Computed values

Task: estimate the PBEsol result for a slab cut parallel to the (001) plane of Y₂CoAl₄Ge₂ (approximately 10 Å thick, indexed in the unit cell of the ordered structure) (remark: doubtful).
Answer: D(E) averaged from about 0.2 eV below to about 0.2 eV above EF 0.618 states/eV per atom

Task: estimate the LDA result for tetragonal CrIr₂Rh [I4̄m2].
Answer: D(E) averaged from about 0.2 eV below to about 0.2 eV above EF 0.978 states/eV per atom, ⟨vF⟩ 4.200 10⁵ m/s, spin polarisation near the Fermi level 21.14 % and maximum local spin moment 1.229 μ_B

Q: What does HISS give for monoclinic AlSb [Cm] (remark: doubtful)?
A: The D(E) averaged from about 0.2 eV below to about 0.2 eV above EF is 0.233 states/eV per atom.

Task: estimate the PBEsol result for Tl2RuCl2Br4 [C2/m].
Answer: D(E) averaged from about 0.2 eV below to about 0.2 eV above EF 0.539 states/eV per atom, spin polarisation near the Fermi level -91.38 % and maximum local spin moment 1.200 μ_B

Task: estimate the PBEsol result for a (112̄0)-oriented hexagonal LaZnAsN surface [P6₃mc] (4.0 Å thick layer).
Answer: D(E) averaged from about 0.2 eV below to about 0.2 eV above EF 0.889 states/eV per atom

Q: What does r2SCAN give for a (010)-oriented monoclinic Fe₅Ga surface [C2/m] (8.0 Å thick layer)?
A: The D(E) averaged from about 0.2 eV below to about 0.2 eV above EF is 0.613 states/eV per atom, the spin polarisation near the Fermi level is -32.93 % and the maximum local spin moment is 2.929 μ_B.

Q: What does TM give for NdCo2P2 [I4/mmm]?
A: The D(E) averaged from about 0.2 eV below to about 0.2 eV above EF is 0.487 states/eV per atom, the spin polarisation near the Fermi level is 27.50 % and the maximum local spin moment is 2.885 μ_B.
In the lab, it shows an ordered moment of 2.78 μB (for Nd, 2 K, neutron powder diffraction).

Q: What does HISS give for a (101)-oriented tetragonal Ta₂Ge surface [I4/mcm] (4.0 Å thick layer)?
A: The D(E) averaged from about 0.2 eV below to about 0.2 eV above EF is 0.561 states/eV per atom.

Task: estimate the HISS result for monoclinic ScZr₂Au₆ [C2/m].
Answer: D(E) averaged from about 0.2 eV below to about 0.2 eV above EF 0.273 states/eV per atom

Q: What does SOGGA give for the (100) surface of TaNi7As2 [I4/mmm] (3.7 Å film)?
A: The D(E) averaged from about 0.2 eV below to about 0.2 eV above EF is 0.706 states/eV per atom.

Task: estimate the PBEsol result for a (001)-oriented ε-Au₃In surface (5.1 Å thick layer).
Answer: D(E) averaged from about 0.2 eV below to about 0.2 eV above EF 0.370 states/eV per atom

Q: What does vdW-DF2 give for rhombohedral Ca₂Mg₄Zn [R3̄m]?
A: The D(E) averaged from about 0.2 eV below to about 0.2 eV above EF is 0.569 states/eV per atom.

Task: estimate the r2SCAN+SOC result for a (100)-oriented orthorhombic Ti₂MoAl₃ surface [Cmmm] (4.1 Å thick layer).
Answer: D(E) averaged from about 0.2 eV below to about 0.2 eV above EF 0.898 states/eV per atom

Task: estimate the r2SCAN+rVV10 result for a (311)-oriented cubic TaW surface [Fd3̄m] (7.7 Å thick layer).
Answer: D(E) averaged from about 0.2 eV below to about 0.2 eV above EF 0.932 states/eV per atom

Q: What does HSE06 give for a (110)-oriented orthorhombic HfTi₂Sb surface [Cmcm] (7.6 Å thick layer)?
A: The D(E) averaged from about 0.2 eV below to about 0.2 eV above EF is 0.730 states/eV per atom.

Task: estimate the HSE06 result for a (112̄0)-oriented trigonal CoPdNi₂ surface [P3m1] (3.9 Å thick layer) (remark: doubtful: the run may have ended in a false, metastable or unconverged electronic or spin state).
Answer: D(E) averaged from about 0.2 eV below to about 0.2 eV above EF 0.207 states/eV per atom, spin polarisation near the Fermi level -13.38 % and maximum local spin moment 2.239 μ_B